Calculated properties

compound & symmetry & method & formation energy [eV per atom] & experiment \\
\hline
CrMnCs$_2$S$_4$ & C2 & r2SCAN & -1.19 & - \\
Al$_2$Cu$_9$Li$_5$Si$_4$ & P$\bar{4}$m2 & PBEsol & -0.25 & - \\
Pb$_2$Pd$_3$S$_2$ & R$\bar{3}$m & r2SCAN & -0.48 & - \\
RuBaSi & P4/nmm & r²SCAN+rVV10 & -0.61 & - \\
ZnVBrCl3 & Pmc21 & r²SCAN+U & -1.31 & - \\
monoclinic dysprosium metaborate & C2 & r²SCAN+rVV10 & -2.97 & - \\
copper tantalum telluride (Cu$_3$TaTe$_4$) & P$\bar{4}$3m & r2SCAN & -0.33 & - \\
Hg$_{13}$Mn$_3$S$_4$ & C2/m & r²SCAN+rVV10 & -0.32 & - \\
Ni$_6$Mn$_2$H & P$\bar{3}$m1 & r2SCAN & -0.15 & - \\
SrB$_2$Se$_4$ & Cccm & PBE & -0.69 & - \\
Ga$_2$PdGd & Cmcm & r2SCAN & -0.82 & - \\
Ir2S3 & R-3c & r2SCAN & -0.51 & Ir2S3 (Pbcn): formation enthalpy = -56 kcal/mol, or -0.486 eV/atom (298 K) \\
RuAcCa$_2$O$_6$ & P2$_1$ & r2SCAN & -2.71 & - \\
AlCrGdB$_6$ & Imm2 & PBE & -0.42 & - \\
CrAl$_3$O$_6$ & R32 & r²SCAN+U & -3.13 & - \\
Al$_2$CdSeS$_3$ & Pc & r2SCAN & -1.11 & - \\
Ru$_3$YSrSi$_3$ & P4/nmm & r2SCAN & -0.78 & - \\
FeHgO$_3$ & R$\bar{3}$c & r2SCAN & -0.90 & - \\
LaCsCl$_4$ & Cmc2$_1$ & r²SCAN0 & -2.66 & - \\
BeNiSi & P4/nmm & r2SCAN & -0.19 & - \\
Tl$_8$CoO & C2/m & r2SCAN & -0.16 & - \\
BiBr3 & Cmcm & r²SCAN+D4 & -0.79 & BiBr3 (P21/c): formation enthalpy = -276 kJ/mol (at 298 K) \\
BeCuP & P4/nmm & r2SCAN & -0.22 & - \\
GdLiO$_2$ & P2$_1$/c & r2SCAN & -3.06 & - \\